Formula	Symmetry	System	Method	Remark	B_0 [GPa]	experimental value
B2 MgLi	Pm-3m	-	SevenNet-0 (machine-learned potential)	-	28	-
Ni2NCl	P-4m2, No. 115	-	DFT-PBEsol	-	109	-
BiTeF	P63mc, No. 186	-	PET-MAD-S 1.6+D3(BJ) (machine-learned potential)	-	31	-
rock-salt lanthanum monosulfide	-	-	DFT-PBEsol	-	90	bulk modulus 89 GPa (powder, synchrotron X-ray diffraction in a diamond anvil cell)
vacancy-ordered double perovskite Cs2PdI6	-	fixed Rb2PdI6 cell	WC	-	20	-
rhodium	-	-	DFT-PBEsol	-	297	bulk modulus 270.4 GPa (300 K)
Zr5S9Se	P3m1	-	MACE-MPA-0+D3(BJ) (machine-learned potential)	-	45	-
In3Sb2As	I-4m2	-	PET-OMAD-S (machine-learned potential)	-	46	-
titanium nitride	P63/mmc, No. 194	-	MACE-MPA-0 (machine-learned potential)	-	264	TiN (rock salt (B1), Fm-3m): bulk modulus 288 GPa
LaNi3B4O12	R32, No. 155	-	SevenNet-0 (machine-learned potential)	-	94	-
PdPtGe	Amm2	-	PET-MAD-S 1.6 (machine-learned potential)	-	165	-
In2AsSb	P-4m2	-	revPBE	-	39	-
WVSi	I4mm	-	PET-OMat-S (machine-learned potential)	-	216	-
lithium indium telluride	R3m, No. 160	-	PET-OMat-S+D3(BJ) (machine-learned potential)	-	25	-
CdZnSe2	P3m1, No. 156	-	DFT-r2SCAN	-	57	-
NbTaSi	Ima2, No. 46	-	MACE-MPA-0 (machine-learned potential)	-	244	-
TiC	Fm-3m	on the lattice of TiN	PET-OMAD-S (machine-learned potential)	-	259	unstrained TiC (NaCl structure, Fm-3m): bulk modulus 242.2 GPa (from elastic constants)
Cs2CuInBr6	P4/mmm, No. 123	-	SevenNet-l3i5 (machine-learned potential)	-	21	-
MgHgO2	Amm2, No. 38	-	MACE-MPA-0 (machine-learned potential)	-	87	-
NaBiSe2	R-3m	-	PBE+D3(BJ)	-	40	-
HfTa3O8	Cmmm, No. 65	-	SevenNet-l3i5 (machine-learned potential)	-	248	-
YScInN3	P3m1, No. 156	-	MACE-MPA-0 (machine-learned potential)	-	162	-
tantalum tetratelluride	P4/mcc, No. 124	-	DFT-r2SCAN	doubtful: differences from other cells or methods may come from unequal k-meshes, smearings or other settings	38	-
Ge3N2P2	P21/m	-	PET-OMat-S (machine-learned potential)	-	76	-
NiAsO3	R3c, No. 161	-	SevenNet-l3i5 (machine-learned potential)	not the ground state	156	-
Ga3SbAs2	I-4m2, No. 119	-	DFT-PBE	-	54	-
Ti3Nb3Al2C4	P-3m1, No. 164	-	SevenNet-l3i5 (machine-learned potential)	-	180	-
ReMoO6	P4/mmm	-	DFT (LDA)	-	255	-
GaAlPSb	Pmm2	-	PET-MAD-S 1.6 (machine-learned potential)	-	62	-
HgZnTe2	P63mc	-	DFT-PBEsol	-	45	-
Ca2AsCl	P3m1, No. 156	-	DFT-PBEsol	-	36	-
rock-salt AlP	Fm-3m	-	GFN1-xTB (tight binding)	-	88	AlP (F-43m): bulk modulus 95 GPa